Calculated properties

wolframite-type MnMoO4 (P2/c) by PBE => high-frequency dielectric constant 12.7
YIG (Fe5Y3O12) by HSE06 => high-frequency dielectric constant 4.59; vs experiment: electronic permittivity 4.84 (garnet)
CuY2BaO5 (Pnma, orthorhombic) by HSE06 => high-frequency dielectric constant 4.18
chalcopyrite CdSiAs2 (I-42d), on the r2SCAN structure by PBEsol (remark: on the structure from r²SCAN) => high-frequency dielectric constant 14.0; vs experiment: electronic permittivity 11.6 (in the basal plane)
diamond-cubic Ge by HSE06 => high-frequency dielectric constant 15.8; vs experiment: electronic permittivity 16 (square of refractive index)
scheelite-type WPbO4 by HSE06+D3 (remark: D3 may have made this false) => high-frequency dielectric constant 4.39; vs experiment: electronic permittivity 4.3 (single crystal, in the basal plane, 293 K, infrared reflectivity oscillator fit)
(NH4)6Sb4(SO4)3F12 (P3), on the r2SCAN+D4 structure by r2SCAN => high-frequency dielectric constant 2.55
InBr (Cmcm) by PBE => high-frequency dielectric constant 6.75; vs experiment: electronic permittivity 6.5
Li3BO3 (P21/c) by BLYP => high-frequency dielectric constant 2.57
cubic MnRbF3 by PBE0 => high-frequency dielectric constant 2.25; vs experiment: electronic permittivity 2.1 (300 K, infrared reflectivity)
rutile TiO2 by HSE06+D3 => high-frequency dielectric constant 6.01; vs experiment: electronic permittivity 7.37 (rutile, weighted mean over directions)
triclinic TlSbS2 by revPBE => high-frequency dielectric constant 5.31; vs experiment: electronic permittivity 10.732 (300 K, refractive index dispersion)
orthorhombic GaLaO3, on the r2SCAN structure by r²SCAN with independent particles and HSE06's gap => high-frequency dielectric constant 4.26
CdCl2-type NiI2 by PBEsol+U (remark: on the crystal relaxed again in that) => high-frequency dielectric constant 5.77
ordered Ba0.6Sr0.4TiO3 (C2/m, monoclinic) by HSE06+D3 => high-frequency dielectric constant 5.29
spinel CdCr2S4 (Fd-3m), on the r2SCAN structure by HSE06 (remark: on the structure from r²SCAN) => high-frequency dielectric constant 7.31; vs experiment: electronic permittivity 7.84 (295 K, infrared reflectance)
MgBaF4 (Cmc2_1, orthorhombic) by r2SCAN => high-frequency dielectric constant 2.22
Ti3Nd2BaO10 (P2_1/m, monoclinic) by r²SCAN0 (remark: it relaxed far from the starting structure) => high-frequency dielectric constant 4.28
Cs2W3O12Te (P6_3, hexagonal) by revPBE+D3 => high-frequency dielectric constant 4.33
dolomite CaMg(CO3)2 (R-3) by HSE06+D3 => high-frequency dielectric constant 2.60
diamond cubic Si (Fd-3m) by BLYP => high-frequency dielectric constant 12.6; vs experiment: electronic permittivity 11.7 (from n squared)
wurtzite ZnS (P63mc) by PBEsol => high-frequency dielectric constant 6.02; vs experiment: ZnS (sphalerite, F-43m): electronic permittivity 5.2
zabuyelite (Li2CO3) (C2/c) by RPBE => high-frequency dielectric constant 2.30
BiCu3O2(SeO3)2Cl (Pmmn), on the r2SCAN+D3 structure by HSE06 (remark: on the structure from r²SCAN+D3) => high-frequency dielectric constant 3.96
rock-salt KF by revPBE+D3 => high-frequency dielectric constant 1.94; vs experiment: electronic permittivity 1.85
WMnO4 (P2/c, monoclinic), on the r2SCAN+U structure by HSE06 (remark: on the structure from r²SCAN+U) => high-frequency dielectric constant 4.71; vs experiment: electronic permittivity 5.48 (monoclinic wolframite-type, single crystal, along b, 10 K, polarized infrared reflectivity)
Mg2Si (Fm-3m) by BLYP => high-frequency dielectric constant 15.3; vs experiment: electronic permittivity 13.3
zinc-blende AlP (F-43m) by r²SCAN+D3 => high-frequency dielectric constant 7.31; vs experiment: electronic permittivity 7.54
double perovskite TiMgLa2O6 by B3LYP => high-frequency dielectric constant 4.45
BaZnF4 (Cmc21) by PBEsol => high-frequency dielectric constant 2.57
baryte (BaSO4), on the r2SCAN+D4 structure by r2SCAN => high-frequency dielectric constant 2.75
rock-salt RbI, on the r2SCAN+rVV10 structure by r²SCAN+rVV10 with independent particles and r²SCAN+rVV10's gap => high-frequency dielectric constant 2.99; vs experiment: electronic permittivity 2.6 (NaCl type, infrared reflectivity oscillator fit)